DFT results

DD-r2SCANH run on half-Heusler IrTiAs (space group F-43m, No. 216), under an applied pressure of 2 GPa finished: theoretical band gap = 1.58 eV
PBEsol+SOC run on FeAg2SiS4 (space group Fmm2, No. 42) finished: largest spin moment on one atom = 3.070 μB, largest orbital moment on one atom, in size = 0.029 μB
rigid-ion Morse (force field) run on alpha-cristobalite SiO2 finished: volume = 13.3 Å³/atom [measured: volume = 14.36 Å³/atom (301 K, diffraction)]
HSE06 run on Sn4NiCu (space group R-3m, No. 166) finished: density of states within about 0.2 eV of the Fermi level = 0.304 states/eV per atom
PBEsol run on Pt4AgTiCu4 (space group Pmmm), at 5 GPa (remark: without LO-TO splitting) finished: highest zone-center phonon = 280 cm-1
HSE06 run on MoSnS4 (space group Cm, No. 8) finished: density of states within about 0.2 eV of the Fermi level = 0.228 states/eV per atom
MACE-MPA-0 (machine-learned potential) run on Ge3C5 (space group P1, No. 1) finished: formation energy = 0.75 eV/atom
HSE12 run on Mn2PtGe (space group P4/mmm), -3.6% uniaxial strain along [100] finished: density of states within about 0.2 eV of the Fermi level = 0.282 states/eV per atom, spin polarisation near the Fermi level = -4.80 %, largest spin moment on one atom = 4.406 μB, energy relative to the unstrained cell = 6.623 meV/atom, uniaxial stress, positive in tension = -3.693 GPa